Computed values

Formula; Space group; System; Method; Remark; Result; experimental value
AlCaN3Si; #9; based on the r2SCAN crystal structure; G₀W₀@r²SCAN; -; theoretical direct band gap 5.81 eV; AlCaN3Si (orthorhombic, Cmc21): band gap = 4.91 eV
I3KO13V2; #46; -; PBE+D3; -; "lattice parameter a 13.848 Å; unit-cell parameter b 10.309 Å; c-axis lattice parameter 7.962 Å"; a = 14.136, b = 10.201, c = 8.064 Å (293 K, diffraction, on the paper's own axes)
CrSb2; Pnnm; -; revPBE; -; formation energy per atom 0.0 eV/atom; -
Ag2CrO4; Pnma; on the r2SCAN structure; LC-ωPBE; -; theoretical direct band gap 7.68 eV; -
NaCl-type BaSe; -; -; r²SCAN+D3; -; "frequency of the highest optical mode at Γ with LO–TO splitting 175 1/cm; LO phonon frequency at Γ 175 1/cm"; zone-centre LO phonon = 156 cm⁻¹
LBO (B3LiO5); -; -; MS2; -; V/N 9 Å³/atom; volume = 9.02 Å³/atom (148 K, diffraction)
rock-salt ClLi; -; -; r²SCANh; -; formation energy per atom -2.1 eV/atom; formation enthalpy = -409.9 kJ/mol (298 K)
B2 IrLu; #221; -; MACE-MPA-0 (a learned potential that was trained on PBE), at its own relaxed structure and not DFT's; -; formation energy per atom -1.0 eV/atom; formation enthalpy = -171 kJ/mol (298 K, high temperature calorimetry)
C14 Laves phase Fe2Nb; -; -; MS2; -; V/N 13 Å³/atom; -
PtS; P42/mmc; on the r2SCAN structure; r²SCAN with independent particles and HSE06's gap, where absorption reaches 1 per μm; by direct transitions alone, 0.48 eV above the indirect gap; theoretical optical energy gap 2.13 eV; optical gap = 0.8 eV (298 K)
ilmenite (FeO3Ti); -; -; PBE0; -; formation energy per atom -2.6 eV/atom; formation enthalpy = -1237 kJ/mol (298 K, Kubaschewski's thermochemical tables)
rock-salt AgCl; -; based on the r2SCAN crystal structure; r²SCANh; -; theoretical electronic band gap 2.3 eV; band gap = 3.2 eV (298 K)
GeLi2Zn; #216; -; DFT (PBEsol); -; formation energy per atom -0.3 eV/atom; -
GdRh2Si2; #139; -; DFT (PBE); -; "longitudinal sound velocity 5.68 km/s; transverse speed of sound 3.28 km/s; T_D 423 K"; -
B3Ba6S12Sb; #14; -; DFT (PBE); -; formation energy per atom -1.4 eV/atom; -
delafossite CrO2Pd; -; -; DFT (PBEsol); -; "effective isotropic shear modulus μ 64.2 GPa; effective isotropic Young modulus Y 173 GPa; isotropic Poisson's ratio 0.344; c11 220 GPa; c12 107 GPa; c13 162 GPa"; -
CuDyGe; #186; -; BEEF-vdW; -; "longitudinal sound velocity 4.34 km/s; transverse speed of sound 2.55 km/s; T_D 312 K"; -
marcasite-type P2Ru; #58; -; vdW-DF2; -; formation energy per atom -0.4 eV/atom; -
chalcopyrite CuGaS2; #122; -; vdW-DF-cx; -; bulk elastic modulus 84 GPa; bulk modulus = 97 GPa (chalcopyrite)
KTP-type O5PRbTi; -; -; DFT (r2SCAN); -; bulk elastic modulus 90 GPa; -
fluorite-type F2Pb; -; -; r²SCANh; -; formation energy per atom -2.6 eV/atom; formation enthalpy = -676.13 kJ/mol (beta)
C6CrO6; #62; -; HSE06+D3; D3 may have made this false; formation energy per atom -0.7 eV/atom; -
PrPt; #62; -; DFT (r2SCAN); -; "lattice parameter a 7.432 Å; unit-cell parameter b 4.601 Å; c-axis lattice parameter 5.742 Å"; -
CCs2O3; #14; -; PBE+D3; -; formation energy per atom -1.8 eV/atom; formation enthalpy = -1139.7 kJ/mol, or -1.9687 eV/atom (298 K)
antifluorite K2O; #225; -; DFT (r2SCAN); -; lattice parameter a 6.363 Å; a = 6.436 Å (anti-fluorite, 298 K)
cubic GaS8V4; -; -; DFT (LDA); -; V/N 16 Å³/atom; volume = 17.34 Å³/atom (diffraction)
InNaTe2; #140; -; r²SCANh; -; theoretical electronic band gap 1.5 eV; -
Ca4LaO(BO3)3; Cm; -; optB88-vdW; -; "c33 156 GPa; c44 31.3 GPa; c66 46.8 GPa"; -
Aurivillius-phase Bi2Nb2O9Sr; #36; -; r²SCANh; -; theoretical direct band gap 3.57 eV; band gap = 3.43 eV (orthorhombic)
K3B6O10Br; R3m; -; PBE+D3; -; theoretical electronic band gap 5.3 eV; -
NiSnZr half-Heusler; -; -; HSEsol; -; theoretical direct band gap 1.21 eV; smallest direct gap = 1.0 eV (half-Heusler, single crystal, optical reflectivity with Kramers-Kronig analysis)
1T-Se2V; -; -; vdW-DF-cx; -; V/N 19 Å³/atom; -